[PBEsol, with the gap widened to HSE06's] Ag2HgS3SiTe [Cm, #8]: ion-clamped dielectric constant (Eg increased to the HSE06 value) = 7.7, static dielectric constant with the band gap corrected to the HSE06 value = 14.3
[r²SCAN] Bi3O11Ti3(111) surface [Pn-3, #201]: γ_surf = 0.8 J m⁻²
[r²SCAN+rVV10] Cs2P7Tl [Cm, #8]: shear modulus of elasticity = 6 GPa, elastic modulus = 16 GPa
[r²SCAN] ZrHgCd2 [P4/mmm]: shear modulus of elasticity = 33 GPa, elastic modulus = 89 GPa
[r²SCANh] La3Sc2Ga3O12 [Ia-3d]: calculated bandgap energy = 4.8 eV
[r²SCAN+rVV10] AsCs3Te3(210) surface [P213, #198] (remark: perhaps lowered by a distortion): γ_surf = 0.2 J m⁻²
[r²SCAN+rVV10] S2SnTeTl2 [Pnma, #62]: compression modulus = 21 GPa
[r²SCAN] Li2Ba4SrGa2P4H2S2 [Pm], (001) surface: γ_surf = 0.3 J m⁻²
[r²SCAN] Co2Cu2Sb4Ti3(110) surface [P-4m2, #115], spin-unpolarized: γ_surf = 1.4 J m⁻²
[r²SCAN+rVV10] Bi2CdSr2 [Cmc21, #36]: formation enthalpy = -0.9 eV/atom
[GGA-PBEsol] C6Hf4Ta5 [Cm, #8]: total magnetic moment per atom = 0.0 Bohr magnetons per atom
[r²SCAN] AsCu2Ge2P3 [Pmn21, #31]: formation enthalpy = -0.1 eV/atom
[GGA-PBEsol] Al2IrRe2 [I4/mmm, #139]: average volume per atom = 14 Å³/atom
[r²SCAN+U] CoKMn2O6 [Cmcm, #63]: phonon mean free path at 50% cumulative lattice thermal conductivity at 300 K (BTE, r2SCAN+U) = 28.6 nm, Γ_4ph/Γ_total of heat-carrying phonons at 300 K (r2SCAN+U, BTE) = 9.0 %
[r²SCAN+rVV10] CdSb2 [P21/c], (210) surface: γ_surf = 0.4 J m⁻²
[r²SCAN] B4Se3Zn [P-43m, #215], temperature: 300, grain: 20: κph ∥ c (300 K, BTE, r2SCAN) = 27.96 W/(m·K)
[r²SCAN+U+rVV10] F6K5MnO5TaZr(100) surface [P4/nmm, #129]: γ_surf = 0.9 J m⁻²
[strained cells' levels (r²SCAN, without spin-orbit coupling)] ordered Mg0.2Zn0.8O [P3m1, #156]: hole deformation potential Ξh = 2.0 eV
[HSE] GaO6SbZn2 [R3, #146]: average volume per atom = 10 Å³/atom
[GGA-PBEsol] Hf3Be4C5 [R-3m]: shear modulus of elasticity = 202 GPa, elastic modulus = 469 GPa
[r²SCAN] O4PbSr2 [Pbam, #55]: calculated bandgap energy = 1.9 eV; vs experimental value: band gap 1.75 eV (orthorhombic Pbam, powder, 300 K, UV-Vis diffuse reflectance)
[r²SCAN] Be2F7Ga [R-3, #148]: calculated direct gap Eg^dir = 8.25 eV
[r²SCAN+rVV10] AgInTe4Zn2(100) surface [I-4, #82]: γ_surf = 0.7 J m⁻²
[r²SCAN] Ca4N5Sc3 [P-3m1, #164]: calculated bandgap energy = 0.0 eV